## AgAuSn4 intermetallic (P2/m)
r2SCAN results
volume: 25.4 Å³ per atom

## Pd2PtBi intermetallic (P4/mmm)
r2SCAN results
volume: 17.4 Å³ per atom

## RhPt5 (Cmmm)
r2SCAN results
volume: 15.1 Å³ per atom

## TbPdBi (F-43m)
r2SCAN+rVV10 results
volume: 24.6 Å³ per atom

## CsGaPu2Cl8 (cesium gallium plutonium chloride) (P2/m)
r2SCAN+rVV10 results
volume: 28.9 Å³ per atom

## CaHf(AsO4)2 (C2/m)
r2SCAN results
volume: 14.0 Å³ per atom

## Li2La3CmSb2O12 (P1)
r2SCAN results
volume: 12.8 Å³ per atom

## Nb4Ge2CN (P-3m1)
r2SCAN results
volume: 14.2 Å³ per atom

## La3Cd2Sb3O14 (R-3m)
r2SCAN results
volume: 13.8 Å³ per atom

## Mg3Zn11 (Immm)
r2SCAN results
volume: 15.9 Å³ per atom

## LaPt2SnSi (lanthanum platinum tin silicide) (P4/nmm)
r2SCAN results
volume: 20.3 Å³ per atom

## Yb4Rh7Ge6 (ytterbium rhodium germanide) (Im-3m)
r2SCAN results
volume: 17.0 Å³ per atom
experiment: volume 16.53 Å³/atom (diffraction)

## LaGdSi2I2 (P3m1)
r2SCAN+rVV10 results
volume: 29.1 Å³ per atom

## Ba2FeS3 (Pnma)
r2SCAN+rVV10 results
volume: 26.2 Å³ per atom

## Tl3Pb2US6 (C2/m)
r2SCAN+rVV10 results
volume: 27.2 Å³ per atom

## Sc2AuAlC (P4/mmm)
r2SCAN results
volume: 16.1 Å³ per atom

## rubidium bromate (R3m)
r2SCAN results
volume: 18.0 Å³ per atom

## gold difluoride (Cmce)
r2SCAN+rVV10 results
volume: 14.8 Å³ per atom

## Fe2IrPt intermetallic (Cmmm)
r2SCAN results
volume: 13.6 Å³ per atom

## Rb3SnCl6 (rubidium tin chloride) (P21/c)
r2SCAN+rVV10 results
volume: 32.7 Å³ per atom

## NiPd5 intermetallic (P4/mmm)
r2SCAN results
volume: 14.3 Å³ per atom

## copper(II) phosphate (P21/c)
r2SCAN+U results
volume: 10.5 Å³ per atom
experiment: Cu3(PO4)2 (P-1): volume 10.82 Å³/atom (diffraction)

## LiTlZrBr6 (lithium thallium zirconium bromide) (P-31c)
r2SCAN+rVV10 results
volume: 32.1 Å³ per atom

## Y4GaTe2S (P2/m)
r2SCAN+rVV10 results
volume: 26.2 Å³ per atom

## C16H8F6O2 (P21/c)
r2SCAN+rVV10 results
volume: 10.1 Å³ per atom

## CaThV2O8 (calcium thorium vanadium oxide) (I-4m2)
r2SCAN results
volume: 14.2 Å³ per atom

## NiZnGe (nickel zinc germanide) (P4/nmm)
r2SCAN results
volume: 14.1 Å³ per atom

## Ba3Pd2Au3 intermetallic (Cmcm)
r2SCAN results
volume: 29.0 Å³ per atom

## Tl3Cu3Ta2S8 (thallium copper tantalum sulfide) (C2)
r2SCAN+rVV10 results
volume: 23.8 Å³ per atom

## C6H4CdN2O4S3 (P212121)
r2SCAN+rVV10 results
volume: 12.1 Å³ per atom
experiment: volume 12.52 Å³/atom (293 K, diffraction)

## Ba4CaZr5O15 (barium calcium zirconium oxide) (Cmmm)
r2SCAN results
volume: 14.7 Å³ per atom

## Sr2LuSbO6 (R-3)
r2SCAN results
volume: 13.8 Å³ per atom